First-principles data

cubic KCdF3 in Pm-3m by HSE06@PBE => computed smallest direct gap 7.050 eV
ordered Sc₀.₅In₀.₅N in No. 12, biaxially strained by -2% in the (001) plane by DFT (PBEsol) => lattice constant a 13.82 Å, lattice constant b 3.183 Å, lattice constant c 6.487 Å, density 6.737 g/cm³, mean distance to the nearest neighbour 2.221 Å, shortest distance from In to its first shell of neighbours 2.238 Å
V₃WO₈ in No. 12 by SCAN (remark: doubtful: it includes the strain energy of another functional's geometry) => formation energy -2.59 eV/atom
PbRbI₂Br in No. 47, under 3 GPa pressure by DFT (PBEsol) (remark: doubtful) => mean electron effective mass 0.21 m_e
SnMo₃S₄Se₄ in No. 25 by PBE+D3(BJ) => formation energy -0.55 eV/atom
SnSi4C5 in P3m1, -2% uniaxial strain along [1-100] by GFN1-xTB (tight binding) (remark: doubtful) => mean electron effective mass 0.69 m_e
AlTi in No. 187, (0001)-plane biaxial strain: -3%, cell clamped out of plane by MACE-MPA-0 (machine-learned potential) (remark: without LO-TO splitting) => highest zone-center phonon frequency 256 cm-1
BeCl2 in Ibam, on the lattice of BeBr2 by PBE+D3 => mean electron effective mass 0.48 m_e
TiZrBa₂O₆ in No. 225, (001)-plane biaxial strain: +1.5%, cell clamped out of plane by DFT (PBEsol) (remark: without LO-TO splitting) => highest zone-center phonon frequency 745 cm-1
Bi₂Hg₃ in No. 224 by DFT (PBE) => density of states within about 0.2 eV of the Fermi level 0.620 states/eV per atom
TiAg₂BaTe₄ in No. 35, under 4 GPa pressure by DFT (PBE) => hole mass (harmonic mean over directions) 0.647 m_e
wurtzite SiC by PET-OMat-S (machine-learned potential) => volume 10.5 Å³/atom; vs observed: volume 10.34 Å³/atom (diffraction)